[revTPSS] ordered W0.5Mo0.5O3, nanosheet (remark: doubtful): VBM depth below vacuum = 8.20 eV
[MACE-MPA-0 (machine-learned potential)] platinum cobalt silicide PtCo3Si4 (R3, no. 146): G_Hill = 78.92 GPa, E_VRH = 212.3 GPa, elastic constant C11 = 337.9 GPa, elastic constant C12 = 174.8 GPa, elastic constant C13 = 166.8 GPa, elastic constant C33 = 368.5 GPa
[DFT-PBE] intermetallic Fe13Co3 (P4/mmm, no. 123), +1.5% (001) biaxial strain: average volume per atom = 11.7 A^3/atom
[PET-OMat-S (machine-learned potential)] platinum antimonide Pt7Sb (Fm-3m, no. 225): G_Hill = 31.56 GPa, E_VRH = 90.01 GPa, elastic constant C11 = 229.0 GPa, elastic constant C12 = 190.4 GPa, elastic constant C44 = 43.86 GPa, VRH Poisson's ratio = 0.426
[DFT-PBE] HfSiC2 (P6_3mc, no. 186): crystallographic density D_x = 7.224 g cm⁻³, average nearest-neighbor distance ⟨d_NN⟩ = 1.976 Å, lattice parameter a = 3.308 Å, c = 11.18 Å, mean Hf-site bond distance (CN = 4) = 2.137 Å
[PBE+U] K2NiSe2O6 (R-3m): magnetization M = 0.00 μ_B/atom
[RPBE] intermetallic Fe2Co3Ni (Cm, no. 8), +2.25% (100) biaxial strain: DOS at E_F = 0.871 states/eV per atom, spin polarisation near the Fermi level = -64.75 %, maximum local spin moment = 2.703 Bohr magnetons
[DFT (LDA)] In3GaAsSb3 (Cm), -0.75% uniaxial strain along [100]: theoretical electronic band gap = 0.00 eV
[DFT-PBEsol] GaAl3N4 (P-4m2): lowest optical phonon frequency at Γ (imaginary shown as negative) = 181.6 cm-1, ⟨ε_∞⟩ = 4.896, directionally averaged long-wavelength refractive index = 2.213, signed birefringence (n_ε − n_ω) = -0.001
[DFT-PBE] ScBN2 (R3m, no. 160), in the unit cell of InBN2 (remark: without LO-TO splitting): highest optical phonon frequency at Γ = 941 cm-1
[DFT-PBE] silver cadmium aluminum oxide AgCd2AlO4 (P2/m, no. 10): formation energy from the elements = -1.33 eV atom⁻¹
[DFT-PBE] ZrSiC2 (P6_3mc, no. 186): harmonic mean of the directional hole effective masses = 0.230 m_0
[DFT-PBE] intermetallic Mn5Ni3Al5 (R3m, no. 160): maximum local spin moment = 2.690 Bohr magnetons
[DFT-PBE] rocksalt lead monotelluride (Fm-3m, no. 225) (remark: without LO-TO splitting): highest optical phonon frequency at Γ = 27 cm-1; vs lab value: highest zone-centre phonon 18 cm⁻¹ (rock salt, 5 K, optical spectroscopy)
[DFT-PBEsol] TiWC (P3m1): average volume per atom = 12.3 A^3/atom
[PBEsol+U] iron difluoride (FeF2) (P4_2/mnm, no. 136), in the unit cell of CoF2: theoretical electronic band gap = 2.59 eV